Computed values

* AlB2-type MgB2 (P6/mmm): r2SCAN lattice parameter a 3.065 Å, lattice parameter c 3.512 Å, calculated density 2.670 g/cc, mean nearest-neighbour (NN) spacing 2.010 Å [measured: a = 3.083, c = 3.524 Å (295 K, powder XRD), density 2.57 g/cm³ (hexagonal, 298 K)]
* MoPt2-type Ni2V, -0.8% equibiaxial strain in (001): r2SCAN lattice parameter a 2.483 Å, unit-cell edge length b 3.503 Å, lattice parameter c 7.581 Å, calculated density 8.480 g/cc, mean nearest-neighbour (NN) spacing 2.482 Å, minimum first-shell distance around Ni 2.482 Å [measured: Ni2V (Immm): a = 2.559, b = 3.549, c = 7.641 Å (diffraction, on the paper's own axes)]
* Cu4Si (copper silicide) (I4/m), +1.5% uniaxial strain parallel to [001]: r2SCAN lattice parameter a 5.586 Å, lattice parameter c 3.722 Å, calculated density 8.070 g/cc, mean nearest-neighbour (NN) spacing 2.451 Å, minimum first-shell distance around Cu 2.451 Å, longest Cu bond length in the first coordination shell 2.582 Å [measured: unstrained Cu4Si (phase not stated): density 7.53 g/cm³]
* W3Mo (Ama2): r2SCAN lattice parameter a 5.059 Å, unit-cell edge length b 7.128 Å, lattice parameter c 7.130 Å, calculated density 16.73 g/cc, mean nearest-neighbour (NN) spacing 2.596 Å
* 2H delafossite AlAgO2, -0.75% equibiaxial strain in (11-20): r2SCAN lattice parameter a 2.867 Å, lattice parameter c 12.17 Å, calculated density 6.363 g/cc, mean nearest-neighbour (NN) spacing 1.951 Å, minimum first-shell distance around Al 1.903 Å, longest Al bond length in the first coordination shell 1.916 Å [measured: unstrained AlAgO2 (P63/mmc): a = 2.896, c = 12.219 Å (diffraction)]
* tetragonal perovskite RuSrO3 (I4/mcm), +1% equibiaxial strain in (110): r2SCAN lattice parameter a 5.526 Å, lattice parameter c 8.056 Å, calculated density 6.392 g/cc, mean nearest-neighbour (NN) spacing 2.105 Å, minimum first-shell distance around O 1.971 Å, longest O bond length in the first coordination shell 2.014 Å [measured: unstrained RuSrO3 (orthorhombic perovskite, Pnma): density 6518 kg/m³]
* intermetallic TiMo2Al9 (Fmmm): r2SCAN lattice parameter a 5.355 Å, unit-cell edge length b 8.376 Å, lattice parameter c 16.10 Å, calculated density 4.438 g/cc, mean nearest-neighbour (NN) spacing 2.666 Å
* intermetallic TiCo5 (Cmmm): r2SCAN (remark: doubtful) lattice parameter a 3.486 Å, unit-cell edge length b 10.99 Å, lattice parameter c 3.572 Å, calculated density 8.309 g/cc, mean nearest-neighbour (NN) spacing 2.442 Å, Ti–neighbour distance averaged over the 12 closest atoms 2.567 Å
* marcasite-type RuN2: PBEsol lattice parameter a 4.061 Å, unit-cell edge length b 4.859 Å, lattice parameter c 2.672 Å, calculated density 8.129 g/cc, mean nearest-neighbour (NN) spacing 1.575 Å [measured: a = 4.073, b = 4.888, c = 2.707 Å (on the paper's own axes)]
* Y3Sc2InN6 (yttrium scandium indium nitride) (Cmmm): HSE06 lattice parameter a 4.735 Å, unit-cell edge length b 14.23 Å, lattice parameter c 4.709 Å, calculated density 5.813 g/cc, mean nearest-neighbour (NN) spacing 2.315 Å
* K2TaNbO6 (potassium tantalum niobium oxide) (Cm): PBEsol lattice parameter a 5.661 Å, unit-cell edge length b 5.655 Å, lattice parameter c 7.967 Å, calculated density 5.835 g/cc, mean nearest-neighbour (NN) spacing 2.107 Å, β angle of the conventional unit cell 90.02 °
* InGaBAlP4 (Pm), -2.4% uniaxial strain parallel to [001]: HSE06 lattice parameter a 6.543 Å, unit-cell edge length b 3.791 Å, lattice parameter c 6.484 Å, calculated density 3.780 g/cc, mean nearest-neighbour (NN) spacing 2.192 Å, minimum first-shell distance around P 1.986 Å
* BaPbS2 (barium lead sulfide) (R-3m): r2SCAN lattice parameter a 4.396 Å, lattice parameter c 21.41 Å, calculated density 5.683 g/cc, mean nearest-neighbour (NN) spacing 3.078 Å, Ba–neighbour distance averaged over the 6 closest atoms 3.152 Å
* MgCO3 (P321), -1% uniaxial strain along [0001]: r2SCAN lattice parameter a 4.625 Å, lattice parameter c 7.538 Å, calculated density 3.008 g/cc, mean nearest-neighbour (NN) spacing 1.451 Å, minimum first-shell distance around Mg 2.085 Å, longest Mg bond length in the first coordination shell 2.126 Å [measured: unstrained MgCO3 (R-3c): density 2958 kg/m³ (293 K)]
* Ca3MgO4 (calcium magnesium oxide) (Cmmm): r2SCAN lattice parameter a 6.602 Å, unit-cell edge length b 9.329 Å, lattice parameter c 3.302 Å, calculated density 3.406 g/cc, mean nearest-neighbour (NN) spacing 2.299 Å, Ca–neighbour distance averaged over the 6 closest atoms 2.357 Å
* Co5Si (Cmmm): PBEsol lattice parameter a 3.461 Å, unit-cell edge length b 10.40 Å, lattice parameter c 3.433 Å, calculated density 8.679 g/cc, mean nearest-neighbour (NN) spacing 2.412 Å